Compound	Symmetry	Case	Method	Remark	Result	experimental value
Pd6Ge2Si	P-62m	+2.4% biaxial strain in the (0001) plane	PBE	-	unit cell dimension a 6.858 angstrom; c-axis lattice parameter 3.347 angstrom; density 9.889 g/cm^3; mean distance to the closest neighbouring atom 2.549 angstrom; minimum first-shell distance around Si 2.452 angstrom; first-shell Si bond distance (max.) 2.663 angstrom	-
wurtzite ZnSe	P63mc	-	HSE06@PBE	-	calculated smallest valence-to-conduction band gap at the same k-point 2.146 eV	band gap 2.8 eV (wurtzite)
B2 FeCo	-	-	WC	-	net magnetization 2.22 μB/atom	saturation moment per atom 2.35 μB (CuZn type, 0 K, ordered state)
ilmenite-type ZnMnO3	-	-	PBEsol+U	-	calculated smallest valence-to-conduction band gap at the same k-point 2.283 eV	-
willemite-II Si3N4	-	-3% equibiaxial strain in (110)	PET-OMAD-S+D3(BJ) (machine-learned potential)	-	atomic volume 9.1 Å³ per atom	unstrained Si3N4 (P63/m): volume 10.39 Å³/atom (200 K, diffraction)
AlTa5C6	P-3m1	-	PBEsol	-	atomic volume 10.8 Å³ per atom	-
zinc-blende CuBr	-	initial space group I-4m2	LDA	-	heat of formation -0.43 eV/atom	formation enthalpy -104.6 kJ/mol (sphalerite)
FeAl2F9	P-3m1	-	r²SCAN	-	largest on-site spin moment 4.340 μB	-
zinc-blende AlAs	F-43m	-	HSE06@PBE	-	calculated band gap E_g 2.08 eV	band gap 2.16 eV (cubic, indirect)
ordered Mg0.5Zn0.5S0.5Se0.5	P3m1	-	LDA	-	average electron effective mass 0.17 m₀	-
Rb3Au3Sb2	R-3m	-2.25% axial strain in the [0001] direction	PBE	-	hole effective mass m_h* harmonically averaged over directions 0.466 m₀; E_strained − E_unstrained 1.623 meV/atom; tension-positive uniaxial stress -0.659 GPa	-
Ga2AlNP2	Imm2	under 5 GPa	PBE	-	atomic volume 16.4 Å³ per atom	-
Nb3Al5	Pmmm	-	r²SCAN	-	atomic volume 16.2 Å³ per atom	-
HfTe2	P-3m1	-	PBE+D3(BJ)	without LO-TO splitting	highest optical phonon frequency at Γ 185 cm⁻¹	-
AuCuCd2Pb2	F222	-	PBE+rVV10L	doubtful	density of states N(E) averaged over approximately E_F ± 0.2 eV 0.350 states/eV per atom	-
SnBiSbTe4	-	two-dimensional (2D) nanosheet	r²SCAN	doubtful	IP 5.16 eV	-
AlScO3	P3m1	-	PBEsol	-	atomic volume 11.1 Å³ per atom	AlScO3 (Pnma): volume 9.30 Å³/atom (283 K, diffraction)
delafossite ScCuO2	R-3m	-	PBEsol	-	heat of formation -2.55 eV/atom	-
Co4NiSn10	I4/mmm	-	SevenNet-l3i5 (machine-learned potential)	-	atomic volume 20.5 Å³ per atom	-
GaAl2As3	Imm2	-	PBEsol	-	first-shell As bond distance (max.) 2.460 angstrom	-
β-Ge3N4	-	-	PBE	-	average electron effective mass 0.26 m₀	-
Fe2Co21B6	Fm-3m	-	MACE-MPA-0 (machine-learned potential)	-	heat of formation -0.17 eV/atom	-
ordered Mg0.5Zn0.5Se0.5Te0.5	Pmm2	-	LDA	-	calculated smallest valence-to-conduction band gap at the same k-point 1.319 eV	-
TiCl2	P-3m1	at 1 GPa	PBE+D3(BJ)	-	atomic volume 18.4 Å³ per atom	-